First-principles data

As measured, unstrained BaZrO3 (Pm-3m) has a static permittivity of 43 (ceramic, at 1 MHz). When cubic BZO (+0.75% biaxial strain in the (001) plane) is calculated with DFT-LDA, the static dielectric constant is 62.
We ran PET-OMat-S (machine-learned potential) on CrCoO$_3$ (R3c) (remark: not the ground state) and found that its isotropic shear modulus μ (Hill approximation) is 116.2 GPa, its Young's modulus E in the Hill approximation is 290.6 GPa, its elastic stiffness constant C$_{11}$ is 340.6 GPa, its elastic stiffness constant C$_{12}$ is 123.8 GPa, its elastic stiffness constant C$_{13}$ is 130.0 GPa and its elastic stiffness constant C$_{33}$ is 302.1 GPa.
When BiAlPAs (Pmm2) is calculated with SevenNet-l3i5 (machine-learned potential), the V/N is 28 Å3/atom.
When MnNiGeSn (F$\bar{4}$3m) is calculated with DFT (PBE), the D(E) averaged from about 0.2 eV below to about 0.2 eV above E$_F$ is 0.888 states/eV per atom, the mean magnitude of the group velocity on the Fermi surface is 3.515 10⁵ m/s, the spin polarization near the Fermi level is -23.12 % and the highest spin moment of any atom is 3.603 Bohr magnetons.
We ran r2SCAN meta-GGA on WNbSi$_2$ (Immm) and found that its V/N is 15 Å3/atom.
Measurements on Bi2O2Se (I4/mmm) find a Young's modulus of 59.9 GPa. When Bi$_2$O$_2$Se (bismuth oxyselenide) (I4/mmm) is calculated with DFT (PBE), the isotropic shear modulus μ (Hill approximation) is 27.14 GPa, the Young's modulus E in the Hill approximation is 72.69 GPa, the elastic stiffness constant C$_{11}$ is 149.1 GPa, the elastic stiffness constant C$_{12}$ is 64.48 GPa and the elastic stiffness constant C$_{13}$ is 38.10 GPa.
As measured, ZrSiO4 (I41/amd) has a volume of 10.95 Å³/atom (diffraction). When ZrSiO4 (P-4m2) is calculated with r2SCAN meta-GGA, the V/N is 10 Å3/atom.
When ordered InAl$_{0.5}$Ga$_{0.5}$O$_3$ (Cm) (+0.75% biaxial strain in the (001) plane) is calculated with DFT (PBEsol), the CBM effective mass is 0.24 m_0.
Experimentally, Fe (bcc, Im-3m) has a Young's modulus of 200 GPa (298 K). Experimentally, Fe (α bcc, Im-3m) has a shear modulus of 82 GPa. When Fe (iron) (Fm$\bar{3}$m) is calculated with DFT (PBE) (remark: doubtful), the D(E) averaged from about 0.2 eV below to about 0.2 eV above E$_F$ is 1.717 states/eV per atom, the mean magnitude of the group velocity on the Fermi surface is 3.579 10⁵ m/s, the isotropic shear modulus μ (Hill approximation) is 177.4 GPa, the Young's modulus E in the Hill approximation is 442.4 GPa, the elastic stiffness constant C$_{11}$ is 433.2 GPa and the elastic stiffness constant C$_{12}$ is 219.7 GPa.
As measured, LaNiO3 (R-3c) has a volume of 11.25 Å³/atom (diffraction). We ran DFT (PBE) on rhombohedral LaNiO$_3$ and found that its V/N is 11 Å3/atom.
When ordered Sc$_{0.75}$Al$_{0.25}$N (Cmmm) (+1.6% biaxial strain in the (001) plane, other dimensions held) is calculated with PET-OMAD-S (machine-learned potential), the lowest optical-branch frequency at the BZ center (negative for an imaginary mode) is 137.7 cm-1.
We ran r2SCAN meta-GGA on Ni3Cu3Sn2 (Pmm2) and found that its D(E) averaged from about 0.2 eV below to about 0.2 eV above E$_F$ is 0.519 states/eV per atom.